| Formula | Space group | Case | Functional | Average volume per atom [Å³/atom] | observed |
|---|---|---|---|---|---|
| rhombohedral FeNi | #166 | (0001)-plane biaxial strain: +0.5% | SevenNet-0 (machine-learned potential) | 11.3 | unstrained FeNi (P4/mmm): volume 11.49 Å³/atom (diffraction) |